Computed values

TaIr3 [Pm-3n, No. 223] / PBE / E_form: -0.08 eV/atom
CoFe3O6 [P-1, No. 2] / r2SCAN+U / magnetisation μ_0M: 0.11 T / ferromagnetic stabilization energy relative to the lowest competing magnetic order: -266 meV per magnetic atom
LiAuI4 [P21/c] / optB86b-vdW / volume: 32.9 Å³/atom [measured: volume = 33.09 Å³/atom (diffraction)]
CdInAsS [R3m] / G0W0@r2SCAN / offset of the lowest direct bandgap above the fundamental bandgap in one-shot GW before excitonic corrections: 0.00 eV
LiV2O4 spinel, u: 2.5, j: 0.3, double counting: following, kelvin: 600 / PBEsol+DMFT at 600 K with U = 2.5 eV and J = 0.3 eV / smaller of the magnetic-ion shares of the valence and conduction band edge states in DMFT, taken as 0 when no gap exists or a wide band sets it: 0.0 %
SrPa2O6 [P-3m1, No. 164] / HSE06 / volume: 13.9 Å³/atom
W4CrGaB2 [I4/mcm] / r²SCAN / largest site-resolved magnetic moment: 1.33 μB / magnetisation μ_0M: 0.00 T / absolute value of the spin polarization at E_F: 0.0 % / ferromagnetic stabilization energy relative to the lowest competing magnetic order: -27 meV per magnetic atom
CaIr2Si2 [I4/mmm, No. 139] / PBE / volume: 16.9 Å³/atom